Simulation summary

| formula | space group | system | theory | result | experiment |
|---|---|---|---|---|---|
| In2GaAlSe6 | R3, no. 146 | +2% strain applied along the [0001] axis | DFT-r2SCAN | energy relative to the unstrained cell 2.830 meV/atom; uniaxial stress, positive in tension 1.945 GPa | - |
| In2Ga2AlAs5 | F222, no. 22 | ordered Imm2 structure with 0% unlike-atom pairs | DFT-PBEsol | volume 24.9 Å³ per atom | - |
| TaNi2 | I4/mmm | +0.75% biaxial strain in the (100) plane | MACE-MPA-0 (machine-learned potential) | lowest optical phonon at the zone centre (negative if imaginary) 139.5 cm⁻¹ | - |
| In2SbAs | P-4m2 | P-4m2 order with 33% unlike pairs | PBE0 | theoretical band gap 0.00 eV | InAs0.50Sb0.50 (alloy, zinc blende, F-43m): band gap = 0.11 eV (film, 5 K, magneto-infrared transmission) |